DFT results

According to DFT-r2SCAN, Sc2GeSe (P4/nmm) has an atomic volume of 21 Å^3/atom. According to r²SCAN+rVV10, BaTi3Sb4 (Fmmm, No. 69) has an atomic volume of 24 Å^3/atom. According to DFT-HSE06, CuZnGeO4 (P2_1/c, No. 14) has an atomic volume of 11 Å^3/atom. At the DFT-r2SCAN level, Na2SbAsO6 (Imma, No. 74) shows an atomic volume of 12 Å^3/atom. At the r²SCAN+rVV10 level, Cs2La3BiTe4 (Immm, No. 71) shows an atomic volume of 41 Å^3/atom. At the r²SCAN+D4 level, V2O5 (C2/m, No. 12) shows an atomic volume of 13 Å^3/atom. As measured, V2O5 (Pmmn) has a volume of 12.65 Å³/atom (diffraction). According to r²SCAN+rVV10, Nb3S4 (P-1) has an atomic volume of 18 Å^3/atom. According to DFT-PBEsol, HfNbC2 (P4/nmm, No. 129) has an atomic volume of 12 Å^3/atom.